Ba₃Pb₂SnS₆ (C2)
functional: hybrid DFT (HSE06)
remark: doubtful: it includes the strain energy of another functional's geometry
energy of formation: -1.40 eV per atom

CaAuGe (P6₃/mmc)
functional: DFT (r2SCAN)
energy of formation: -0.72 eV per atom

Pd₂Pt₂Al (C2/m)
functional: DFT (r2SCAN)
energy of formation: -0.52 eV per atom

TiIrPtCo (Pmmm)
functional: DFT (PBEsol)
energy of formation: -0.67 eV per atom

LuSbO₄ (C2/m)
functional: SevenNet-l3i5 (machine-learned potential)
energy of formation: -2.34 eV per atom

Ti2N (Pmmn)
functional: hybrid DFT (HSE06)
energy of formation: -1.32 eV per atom
lab value: Ti2N (P42/mnm): formation enthalpy = -397.4 kJ/mol (handbook value quoted as experimental)

Heusler Co₂MnSb
functional: DFT-LDA
energy of formation: 0.01 eV per atom

PdNi₂Sn (P4/mmm)
functional: r2SCAN+rVV10
energy of formation: -0.24 eV per atom

RbCaSb (P4/nmm)
functional: DFT-LDA
energy of formation: -0.85 eV per atom

CsMnSe₂ (I-4m2)
functional: DFT (r2SCAN)
energy of formation: -0.99 eV per atom

GaAl₄As₃Sb₂ (R3m)
functional: DFT (PBEsol)
energy of formation: -0.27 eV per atom

Ca4LaY3Zn4 (Cm)
functional: vdW-DF3-opt2
remark: doubtful: it includes the strain energy of another functional's geometry
energy of formation: -0.20 eV per atom

Zn₄S₂SeTe (I-4)
functional: optB88-vdW
energy of formation: -0.74 eV per atom

SrRhFeB₂ (I-4m2)
functional: DFT (r2SCAN)
remark: doubtful: a missing or small moment may come from starting with too little spin, or none
energy of formation: -0.28 eV per atom

Zr₃PbO₈ (P-43m)
functional: DFT (r2SCAN)
energy of formation: -3.00 eV per atom

In2SSe2 (Imm2)
functional: DFT (r2SCAN)
energy of formation: -0.70 eV per atom